We ran rev-vdW-DF2 on Na2Ti2As2O (I4/mmm) and found that its volume is 17.8 Å³/atom. As measured, La3LuSe6 (Pnnm) has a band gap of 1.26 eV (powder, diffuse reflectance). We ran vdW-DF2 on La3LuSe6 (#58) and found that its calculated band gap is 0.77 eV. When ScAg (Pm-3m) is measured, the formation enthalpy is -52.5 kJ/mol, or -0.272 eV/atom. We ran AM05 on B2 ScAg and found that its formation energy is -0.29 eV/atom. In experiments on Bi (R-3m), the C33 is 38.2 GPa (single crystal, 298 K, adiabatic), the C44 is 11.23 GPa (single crystal, 298 K, adiabatic) and the C66 is 19.4 GPa (single crystal, 301 K). We ran r²SCANh on rhombohedral Bi (R-3m) and found that its elastic constant C33 is 25.0 GPa, its elastic constant C44 is 13.0 GPa and its elastic constant C66 is 24.4 GPa. In experiments on ThO2 (Fm-3m), the band gap is 5.4 eV (fluorite (cubic), single crystal, spectroscopic ellipsometry). We ran rVV10 on fluorite ThO2 and found that its calculated band gap is 4.33 eV. Experimentally, MnSiO3 (P21/c) has a volume of 11.39 Å³/atom (diffraction). When MnSiO3 clinopyroxene is calculated with BLYP, the volume is 15.3 Å³/atom. In the lab, V2O3 (R-3c) shows a C11 of 256 GPa (high-temperature metallic phase, 273 K), a C12 of 71.5 GPa (high-temperature metallic phase, 298 K), a C13 of 148 GPa (trigonal, single crystal, 293 K, ultrasonic), a C33 of 332 GPa (trigonal, single crystal, 293 K, ultrasonic) and a C44 of 80 GPa (high-temperature metallic phase, 273 K). We ran r²SCAN+U on corundum-type V2O3 (R-3c) (remark: in the listed cell's axes, as a mean over any domains of the calculated C2/c structure) and found that its elastic constant C11 is 341 GPa, its elastic constant C12 is 146 GPa, its elastic constant C13 is 162 GPa, its elastic constant C33 is 338 GPa, its elastic constant C44 is 108 GPa and its elastic constant C66 is 97.2 GPa. As measured, NaB3O5 (P21/c) has a volume of 11.12 Å³/atom (diffraction). When NaB3O5 (#14) is calculated with vdW-DF3-opt2, the volume is 11.0 Å³/atom. As measured, TlCl (Pm-3m) has a formation enthalpy of -49.37 kcal/mol (298 K). When TlCl (#221) is calculated with revPBE, the formation energy is -0.97 eV/atom. When Cs2CuNbSe4 (#70) is calculated with r²SCAN-L, the formation energy is -1.13 eV/atom. When InAs (F-43m) is measured, the formation enthalpy is -58.601 kJ/mol, or -0.30368 eV/atom (298 K). We ran BLYP on zinc-blende InAs and found that its formation energy is -0.28 eV/atom. We ran BEEF-vdW on LaSbS2Br2 (#14) and found that its formation energy is -1.37 eV/atom. When Dy3Ga5O12 (#230) is calculated with HSEsol (remark: of the electrons alone, at long wavelengths), the refractive index is 1.92 and the birefringence is 0.000. When tetragonal Na3SbS4 (#114) is calculated with r²SCAN0, the calculated band gap is 4.24 eV. When half-Heusler TiCoSb (F-43m) is calculated with OFR2, the elastic constant C33 is 287 GPa, the elastic constant C44 is 74.0 GPa and the elastic constant C66 is 74.0 GPa. When NaGe3P3 (Pmc21) is measured, the volume is 22.51 Å³/atom (93 K, diffraction). We ran HSE06 on NaGe3P3 (#26) and found that its volume is 22.9 Å³/atom. As measured, MgMoO4 (C2/m) has a refractive index of 1.84 (powder, at 589 nm, greatest principal value, grain immersion in white light). When wolframite-type MgMoO4 (P2/c) is calculated with revPBE (remark: of the electrons alone, at long wavelengths), the refractive index is 2.16 and the birefringence is 0.277. When V6O13 (#12) is calculated with r²SCAN+U, the elastic constant C33 is 275 GPa, the elastic constant C44 is 62.1 GPa and the elastic constant C66 is 54.1 GPa. Experiment gives GaS (P63/mmc) a volume of 21.57 Å³/atom (diffraction). We ran vdW-DF2 on β-GaS and found that its volume is 24.4 Å³/atom. As measured, Hf (P63/mmc) has a shear modulus of 55.8 GPa (polycrystal, 293 K), a Young's modulus of 141 GPa (97.0 wt% Hf, 2.8 wt% Zr), a Poisson's ratio of 0.26 (hcp), a C11 of 188.1 GPa (hexagonal, single crystal, 298 K), a C12 of 77.2 GPa (hcp, single crystal, 298 K, contains 4.1 mass% Zr) and a C13 of 66.1 GPa (single crystal, 300 K). When hcp Hf is calculated with PBE+D3, the isotropic shear modulus is 58.3 GPa, the isotropic Young's modulus is 149 GPa, the isotropic Poisson's ratio is 0.279, the elastic constant C11 is 190 GPa, the elastic constant C12 is 71.9 GPa and the elastic constant C13 is 70.1 GPa. In the lab, YTiO3 (Pnma) shows a saturation moment per atom of 0.166 μB (single crystal). When perovskite YTiO3 is calculated with revPBE+D3, the magnetic moment is 0.20 μB/atom. Measurements on BaCu2GeS4 (P3121) find a band gap of 2.49 eV (UV-vis diffuse reflectance). We ran vdW-DF-cx on BaCu2GeS4 (P3121) and found that its calculated least direct gap is 1.10 eV. We ran r²SCAN, corrected for spin-orbit coupling on CsYTe3O8 (R-3) and found that its formation energy is -1.81 eV/atom. We ran rev-vdW-DF2 on Hg7InS6Cl5 (#2) and found that its lattice constant a is 7.485 Å, its lattice constant b is 10.505 Å, its lattice constant c is 13.850 Å, its cell angle α is 109.15 degrees, its cell angle β is 105.40 degrees and its cell angle γ is 93.27 degrees.